Computed values

HSE predicts that triclinic CuGa2O3(OH) (P1, triclinic) has a theoretical electronic band gap of 1.74 eV.
HSE predicts that triclinic Si39P2Se40S39 (P1, triclinic) has a theoretical electronic band gap of 2.54 eV.
HSE gives YV7S14 (P-3) a theoretical electronic band gap of 1.06 eV.
G0W0 with spin-orbit coupling gives monoclinic Ga3Al2O6(AsO4) (C2/m, monoclinic) a theoretical electronic band gap of 6.13 eV.
r²SCAN predicts that tetragonal GaAlTeO6 (P42nm, tetragonal) has a theoretical electronic band gap of 2.53 eV.
r²SCAN gives Ta9C10 (P-1) a theoretical electronic band gap of 0.00 eV.
HSE predicts that tetragonal Na2CdOsN4 (I-42m, tetragonal) has a theoretical electronic band gap of 1.36 eV.
HSE predicts that cristobalite-type phosphorus oxynitride (I212121, orthorhombic) has a theoretical electronic band gap of 6.69 eV.
HSE predicts that monoclinic PdSn3V16O48 (P2, monoclinic) has a theoretical electronic band gap of 2.73 eV.
HSE predicts that orthorhombic silicon disulfide (Ibam, orthorhombic) has a theoretical electronic band gap of 3.84 eV.
r2SCANh predicts that tetragonal K8Ta7MoO23N (P4mm, tetragonal) has a theoretical electronic band gap of 2.54 eV.
HSE06+D3 predicts that tetragonal LaBP2 (I-42d, tetragonal) has a theoretical electronic band gap of 0.00 eV.
HSE predicts that scheelite-type lanthanum arsenate has a theoretical electronic band gap of 6.28 eV.
HSE gives monoclinic Li3BiMg2O6 (C2/m, monoclinic) a theoretical electronic band gap of 3.76 eV.
HSE gives CsCuP2S6 (I4/mcm) a theoretical electronic band gap of 2.38 eV.
DD-r2SCANH with spin-orbit coupling predicts that CuScS2 (P3m1) has a theoretical electronic band gap of 1.77 eV. Experiment gives it a band gap of 2.05 eV (powder, diffuse reflection spectroscopy).
r2SCANh predicts that monoclinic Y11MnGa20O48 (C2, monoclinic) has a theoretical electronic band gap of 2.35 eV.
r²SCAN predicts that rhombohedral zirconium (Zr) (R-3m, rhombohedral) has a theoretical electronic band gap of 0.00 eV. In experiments on Zr (phase not stated), the band gap is 0 eV (a metal, no gap).
r²SCAN gives trigonal manganese(II) hexacyanoferrate(II) (Mn2Fe(CN)6) (P-31m, trigonal) a theoretical electronic band gap of 3.24 eV.
HSE gives orthorhombic zinc diphosphide (ZnP2) (Pna21, orthorhombic) a theoretical electronic band gap of 2.17 eV. In the lab, ZnP2 (β, monoclinic) shows a band gap of 1.6 eV (single crystal, exciton series limit, exciton absorption series).
HSE predicts that triclinic KRu11O44(BrO3) (P1, triclinic) has a theoretical electronic band gap of 1.21 eV.
r2SCAN+U predicts that BaCaF4 (I41/amd) has a theoretical electronic band gap of 7.38 eV.
r²SCAN predicts that monoclinic TaW2MoTcO15 (P21, monoclinic) has a theoretical electronic band gap of 0.92 eV.
r²SCAN gives trigonal SrHfTeO6 (P312, trigonal) a theoretical electronic band gap of 3.51 eV.